Calculated properties

[PBE] In3PSb2 [Fmmm] (remark: doubtful: the cell's symmetry or starting geometry may have kept it from a lower structure): volume per atom = 26.6 Å^3/atom
[PBEsol] Hg2O (mercurous oxide) [Pn-3m, cubic]: volume per atom = 22.8 Å^3/atom
[PBE] HfMoN2 [P-3m1, trigonal], -3% biaxial strain in the (0001) plane: volume per atom = 10.5 Å^3/atom
[rev-vdW-DF2] ordered W0.5Mo0.5Te2 [P-6m2, hexagonal]: volume per atom = 25.4 Å^3/atom
[r²SCAN] CaAuAs [P63/mmc, hexagonal]: volume per atom = 22.5 Å^3/atom
[PBEsol] ordered Cs0.5Rb0.5GeCl3 [Pm, monoclinic], -0.8% uniaxial strain along [100]: volume per atom = 31.1 Å^3/atom
[r²SCAN] marcasite-type RuAs2 [Pnnm]: volume per atom = 16.9 Å^3/atom [measured: volume = 16.61 Å³/atom (diffraction)]
[rev-vdW-DF2] W3MoTe8 [P-6m2]: volume per atom = 25.4 Å^3/atom
[PET-OMat-S (machine-learned potential)] In3Al2GaP3As3 [Cm], -1% uniaxial strain along [001]: volume per atom = 24.8 Å^3/atom
[AM05] ordered In0.5Ga0.5N [P3m1, trigonal]: volume per atom = 13.6 Å^3/atom
[PBE] Lu2FeGa3 [P63/mmc]: volume per atom = 18.6 Å^3/atom
[PET-OMat-S (machine-learned potential)] ordered Cd0.75Mg0.25Te [Cmmm, orthorhombic]: volume per atom = 28.4 Å^3/atom
[LDA] ordered Hf0.25Zr0.75 [P-6m2, hexagonal]: volume per atom = 21.5 Å^3/atom
[optB88-vdW] ReSSe [P3m1, trigonal]: volume per atom = 19.4 Å^3/atom
[PBEsol] BaMn2Sb2 [I4/mmm, tetragonal] (remark: not the ground state): volume per atom = 24.7 Å^3/atom
[PBEsol] Nb3Mo3Al2 [R32, rhombohedral], +2% biaxial strain in the (0001) plane: volume per atom = 16.2 Å^3/atom
[PBE] RuNbP2 [P3m1, trigonal], at 6 GPa: volume per atom = 17.1 Å^3/atom
[GFN1-xTB (tight binding)] ordered AlP0.5As0.5 [R3m, rhombohedral]: volume per atom = 21.4 Å^3/atom
[PBEsol] NiAl3 (nickel trialuminide) [P-6m2, hexagonal]: volume per atom = 14.2 Å^3/atom
[vdW-DF-cx] Pt5SnPb [P4/mmm, tetragonal]: volume per atom = 18.2 Å^3/atom
[PBEsol] sinoite (disilicon dinitride oxide), at 16 GPa: volume per atom = 10.3 Å^3/atom [measured: Si2N2O (Cmc21) at ambient pressure: volume = 11.81 Å³/atom (diffraction)]
[PBEsol] ordered CoGe0.5Si0.5 [P4/mmm, tetragonal]: volume per atom = 11.2 Å^3/atom
[PBEsol] TiNbN2 [P4/mmm, tetragonal]: volume per atom = 10.0 Å^3/atom
[PET-OMAD-S+D3(BJ) (machine-learned potential)] ordered Mg0.625Zn0.375O [R3m, rhombohedral], -0.75% biaxial strain in the (0001) plane: volume per atom = 9.2 Å^3/atom
[PBEsol] Cu3PS3 [R3c, rhombohedral]: volume per atom = 16.7 Å^3/atom
[PBE] CsPbI3 (caesium lead iodide) [P4/mbm, tetragonal], +2% biaxial strain in the (001) plane: volume per atom = 52.4 Å^3/atom [measured: unstrained CsPbI3 (Pnma): volume = 44.39 Å³/atom (293 K, diffraction)]
[PBE] rock-salt ZrC [Fm-3m]: volume per atom = 13.0 Å^3/atom [measured: volume = 12.98 Å³/atom (298 K, diffraction)]
[PBEsol] Sr2HfZrO6 [Pmm2], at 6 GPa: volume per atom = 13.5 Å^3/atom
[MACE-MPA-0 (machine-learned potential)] GeSi2C3 [P63mc]: volume per atom = 11.1 Å^3/atom
[r²SCAN] β-pyrochlore CsOs2O6, at 12 GPa: volume per atom = 13.5 Å^3/atom
[PBE] X1-lutetium orthosilicate, -1.5% biaxial strain in the (001) plane: volume per atom = 12.2 Å^3/atom [measured: unstrained Lu2SiO5 (P21/c): volume = 12.04 Å³/atom (diffraction)]
[PBE] Ru6Rh7Co [P3m1, trigonal], -1% biaxial strain in the (0001) plane: volume per atom = 13.5 Å^3/atom